Task: estimate the r2SCAN result for Mg2Si (space group P4/nmm) (remark: metallic, and in good metals electrons carry most of the heat).
Answer: carrier thermal conductivity at 300 K according to the Wiedemann–Franz law 17 W/m-K, B/G ratio 1.72, P-wave velocity V$_P$ 6.88 km s⁻¹, shear wave velocity 3.93 km s⁻¹, average speed of sound 4.37 km s⁻¹, T$_D$ 480 K and theoretical minimum κ$_L$ 1.1 W/m-K
In experiments on Mg2Si (Fm-3m), the mean speed of sound is 5.35 km/s (resonant ultrasound) and the Debye temperature is 450 K.

Q: What does r2SCAN give for In$_4$NiLa (space group Cmcm) (remark: metallic, and in good metals electrons carry most of the heat)?
A: The carrier thermal conductivity at 300 K according to the Wiedemann–Franz law is 32 W/m-K, the B/G ratio is 2.00, the P-wave velocity V$_P$ is 3.89 km s⁻¹, the shear wave velocity is 2.13 km s⁻¹, the average speed of sound is 2.37 km s⁻¹, the T$_D$ is 249 K and the theoretical minimum κ$_L$ is 0.56 W/m-K.

Q: What does r2SCAN give for In$_3$Ni$_2$ (space group P$\bar{3}$m1) (remark: metallic, and in good metals electrons carry most of the heat)?
A: The carrier thermal conductivity at 300 K according to the Wiedemann–Franz law is 100 W/m-K, the B/G ratio is 1.98, the P-wave velocity V$_P$ is 4.59 km s⁻¹, the shear wave velocity is 2.52 km s⁻¹, the average speed of sound is 2.81 km s⁻¹, the T$_D$ is 321 K and the theoretical minimum κ$_L$ is 0.79 W/m-K.

Task: estimate the r2SCAN result for Zr6AlN (space group R-3) (remark: metallic, and in good metals electrons carry most of the heat).
Answer: carrier thermal conductivity at 300 K according to the Wiedemann–Franz law 8.7 W/m-K, B/G ratio 2.54, P-wave velocity V$_P$ 5.30 km s⁻¹, shear wave velocity 2.70 km s⁻¹, average speed of sound 3.02 km s⁻¹, T$_D$ 331 K and theoretical minimum κ$_L$ 0.81 W/m-K